DFT results

Crystal, Space group, Case, Theory, Remark, Result, lab value
K2CP2, I4/mmm, -, r²SCAN, -, theoretical minimum vertical band gap 2.011 eV, -
Rb3NbCO8, Cm, -, SCAN, -, theoretical minimum vertical band gap 4.233 eV, -
RbPtO6I, P312, in the unit cell of KPtO6I, WC, -, theoretical minimum vertical band gap 2.107 eV, -
Cd7HgSeTe7, Pmm2, -, HSE06, -, theoretical minimum vertical band gap 1.097 eV, -
SrTiO3, Amm2, -, WC, -, theoretical minimum vertical band gap 2.296 eV, "SrTiO3 (cubic perovskite, Pm-3m): smallest direct gap 3.77 eV (single crystal, 300 K, spectroscopic ellipsometry)"
Ca4HfPtO8, P2/m, "biaxial ε∥ = -3%, (010) plane", r²SCAN, -, theoretical minimum vertical band gap 1.500 eV, -
delafossite YCuO2, R-3m, "biaxial ε∥ = -2.4%, (10-10) plane", QSGW, -, theoretical minimum vertical band gap 5.387 eV, -
Sr2ZrPbO6, C2/m, -, SOGGA11, -, theoretical minimum vertical band gap 2.570 eV, -
In2HfSiO7, Cm, "ε_[001] = +0.8%, uniaxial", HSE06, -, theoretical minimum vertical band gap 4.493 eV; E_strained − E_unstrained 0.241 meV per atom; uniaxial stress σ (positive in tension) 0.862 GPa, -
Pb4Sn2Se5Te, P3m1, at p = 2 GPa, r²SCAN, -, theoretical minimum vertical band gap 0.222 eV, -
Pb2HfTiO6, P4/mmm, -, GW (G0W0 from HSE06), -, theoretical minimum vertical band gap 3.473 eV; median optical transition energy 7.908 eV, -
Zn5SeTe4, I-4, on the lattice of Zn5STe4, evGW0@r²SCAN, -, theoretical minimum vertical band gap 2.638 eV; median optical transition energy 5.844 eV, -
Ga3N2As, R3, in the unit cell of Ga3N2P, LAK, -, theoretical minimum vertical band gap 0.469 eV, -
KMgBiI6, P312, +0.5% biaxial strain in the (0001) plane, HSE06, -, theoretical minimum vertical band gap 3.620 eV; hole effective mass mh* harmonically averaged over directions 2.760 mₑ; E_strained − E_unstrained -0.426 meV per atom; half-trace of the in-plane stress tensor (compression negative) 0.121 GPa, -
LiH3NBr, P21, in the unit cell of LiH3NI, DD-RSH-CAM, -, theoretical minimum vertical band gap 7.656 eV, -
SrSiF, R-3m, -, HSEsol, -, theoretical minimum vertical band gap 1.848 eV; hole effective mass mh* harmonically averaged over directions 1.194 mₑ, -
InS, Pnnm, -, PBEsol, doubtful: it relaxed to a cell whose proportions differ from the given one's by over 8%, theoretical minimum vertical band gap 1.461 eV, "smallest direct gap 2.58 eV (orthorhombic, single crystal, 10 K, optical absorption)"
epsilon-Bi2O3, -, "biaxial ε∥ = -1.2%, (001) plane", SCAN, -, theoretical minimum vertical band gap 2.473 eV, "unstrained Bi2O3 (β, tetragonal, P-421c): band gap 2.58 eV"
CoCl3, C2/m, -, GW (G0W0 from HSE06), -, theoretical minimum vertical band gap 4.551 eV; median optical transition energy 8.461 eV, -
SnPt2S4Se2, P3m1, -, rev-vdW-DF2, -, theoretical minimum vertical band gap 0.829 eV, -
Rb2TaSBr5, I4mm, in the unit cell of Cs2TaSBr5, LDA, -, theoretical minimum vertical band gap 1.738 eV, -
ScAgSe2, C2/m, -, GW (G0W0 from r²SCAN), -, theoretical minimum vertical band gap 2.369 eV, -
CdI2-type YbI2, -, -, HSE06+D3, doubtful: two programs disagree under rVV10; 4f levels left out, theoretical minimum vertical band gap 5.100 eV; hole effective mass mh* harmonically averaged over directions 0.872 mₑ, -
YScTa2O8, I-4, -, mBJ, -, theoretical minimum vertical band gap 5.259 eV, -
BaZr4O9, Pmmn, in the unit cell of BaTi4O9, GW (G0W0 from PBE), -, theoretical minimum vertical band gap 4.692 eV, -
La4Cu4O4SSe3, P4mm, "ε_[110] = +0.8%, uniaxial", evGW0@PBEsol, -, theoretical minimum vertical band gap 2.687 eV, -
TlLi2BiCl6, R-3, at 1 GPa, SCAN0, -, theoretical minimum vertical band gap 5.010 eV, -
AgLi2IrH6, P-3m1, -, HSE06, -, theoretical minimum vertical band gap 3.829 eV, -
SnGeO4, -, two-dimensional crystal, PBEsol+D3, -, theoretical minimum vertical band gap 3.206 eV, -
SnSi2O6, C2, -, HSEsol, -, theoretical minimum vertical band gap 5.347 eV, -
KLaIn2Cl6, R3, -, HSE06, -, theoretical minimum vertical band gap 4.733 eV; hole effective mass mh* harmonically averaged over directions 2.711 mₑ, -
Sc2GaAlN4, I-4, "ε_[110] = -3%, uniaxial", GW (G0W0 from HSE06), -, theoretical minimum vertical band gap 4.265 eV, -